Simulation summary

[AM05] rock-salt NSc [Fm3̄m], under uniaxial strain of -3.6% in the [110] direction: V/N = 10.9 Å³/atom [experimental value: unstrained NSc (Fm-3m): volume = 11.46 Å³/atom (diffraction)]
[LDA] willemite-II Si3N4 [I-43d]: V/N = 9.4 Å³/atom [experimental value: Si3N4 (P63/m): volume = 10.39 Å³/atom (150 K, diffraction)]
[rev-vdW-DF2] TiCl4 [P2/c], -0.8% biaxial strain in the (001) plane: V/N = 24.4 Å³/atom [experimental value: unstrained TiCl4 (P21/c): volume = 29.62 Å³/atom (150 K, diffraction)]
[LDA] PbSSeSn [Pmm2], under uniaxial strain of -1.5% in the [001] direction: V/N = 25.3 Å³/atom
[PBE] hexagonal SeZn, under uniaxial strain of +0.8% in the [0001] direction: V/N = 23.7 Å³/atom [experimental value: unstrained SeZn (P63mc): volume = 22.39 Å³/atom (diffraction)]
[CHGNet 0.3.0 (machine-learned potential)] Ba3Au2 [R-3], -2% biaxial strain in the (0001) plane: V/N = 38.7 Å³/atom
[PBEsol] tantalum niobium nitride TaNb₄N₅ [P6̄m2]: V/N = 10.6 Å³/atom
[CHGNet 0.3.0+D3(BJ) (machine-learned potential)] 19H-SiC [P3m1]: V/N = 10.3 Å³/atom [experimental value: volume = 10.34 Å³/atom (diffraction)]